At the SevenNet-0 (machine-learned potential) level, hexagonal WO3 (space group P6/mmm) (-3% isotropic strain within the (10-10) plane) shows an average volume per atom of 14.9 Å3/atom. Measurements on unstrained WO3 (P6/mmm) find a volume of 14.99 Å³/atom (diffraction).

At the PBE0@PBE level, sinoite (Si2N2O) (+2.4% isotropic strain within the (010) plane) shows a calculated minimum direct band gap of 6.807 eV.

According to PBE+U, Mn3 O12 Sr4 Zr1 (space group Cmmm) has a heat of formation of -2.76 eV/atom.

At the PET-OMat-S (machine-learned potential) level, F1 O7 Sb3 (space group Cmmm) (-1% isotropic strain within the (010) plane) shows an average volume per atom of 12.2 Å3/atom.

According to SevenNet-0+D3(BJ) (machine-learned potential), Au1 Bi1 F2 H2 (space group R3m) has a frequency of the lowest Γ-point optical mode (negative values denote imaginary frequencies) of 16.45 1/cm.

At the PBE+D3(BJ) level, I6 Sb1 Sc1 (space group R3) shows a mass per unit volume of 4.961 g cm⁻³, an average nearest-neighbor distance ⟨dNN⟩ of 2.901 Å, a lattice parameter a of 7.298 Å, a lattice constant c of 20.21 Å and a Sc-site bond length averaged over the 6 nearest neighbours of 2.885 Å.

At the PW91 level, Ca1 F2 (space group Pmc21) (under +3.38% shear between [100] and [010]) shows a calculated minimum direct band gap of 6.659 eV. In the lab, unstrained Ca1 F2 (Fm-3m) shows a smallest direct gap of 12.1 eV (far-UV reflectance).

At the GGA-PBEsol level, F3 Mg1 Na1 (space group Pm-3m) shows an electron effective mass m* of 0.55 m_0.